PBEsol run on NiCo₃Lu₂Si₄ (space group C222) finished: density = 8.389 g/cm³, mean distance to the nearest neighbour = 2.375 Å, lattice constant a = 5.368 Å, lattice constant b = 9.587 Å, lattice constant c = 5.368 Å, mean distance from the Lu site to its 16 nearest neighbours = 2.998 Å
HSE06 run on UCa₂P₂O₁₀ (space group C2/m) (remark: doubtful) finished: hole mass (harmonic mean over directions) = 3.075 m_e
TASK run on GeSiO4 (space group F-43m) finished: calculated smallest direct gap = 6.739 eV
r²SCAN run on Ni5B2 (space group Cmmm) (remark: doubtful) finished: formation energy = -0.10 eV/atom
r²SCAN run on V₅Ge₃ (space group P6₃/mcm), (0001) in-plane biaxial strain of -1.5% (remark: doubtful) finished: lattice constant a = 7.154 Å, lattice constant c = 4.966 Å, density = 7.131 g/cm³, mean distance to the nearest neighbour = 2.458 Å, shortest distance from Ge to its first shell of neighbours = 2.450 Å, longest distance from Ge to its first shell of neighbours = 2.935 Å; vs measured: unstrained V5Ge3 (P63/mcm): a = 7.277, c = 4.963 Å (diffraction)
HSE06 run on Al₂Ga₅N₇ (space group Imm2), Imm2 configuration, 43% heteroatomic pairs finished: calculated band gap = 3.52 eV
PET-OMat-S (machine-learned potential) run on MnCo3Fe2Ni2 (space group P-4m2) (remark: not the ground state) finished: bulk modulus = 140 GPa
HSE06+D3 run on C₁₄H₁₀N₄O₄ (space group P-1), at a pressure of 0.5 GPa finished: lattice constant a = 3.665 Å, lattice constant b = 7.466 Å, lattice constant c = 12.19 Å, density = 1.532 g/cm³, mean distance to the nearest neighbour = 1.138 Å, shortest distance from H to its first shell of neighbours = 1.050 Å; vs measured: C14H10N4O4 (P-1): a = 3.684, b = 7.582, c = 12.451 Å (single crystal, 298 K, single-crystal X-ray diffraction, on the paper's own axes)
PET-OMAD-S (machine-learned potential) run on WLaO₄ (space group Cmmm) (remark: doubtful: it relaxed to a cell whose proportions differ from the given one's by over 8%) finished: lowest optical phonon at the zone centre (negative if imaginary) = -29.53 cm⁻¹
revM11 run on NaCs₂SbO₄ (space group I-4), at a pressure of 1.5 GPa finished: calculated band gap = 9.89 eV
HSE06 run on ZnHg₄SeTe₄ (space group R3m), under uniaxial strain of +1% in the [0001] direction finished: calculated band gap = 0.00 eV
PBEsol+DMFT run on AlNi₅Mn (space group P4/mmm) (remark: not the ground state) finished: largest lasting moment of a d shell in the paramagnet = 3.068 μB, largest instantaneous moment of a d shell = 3.349 μB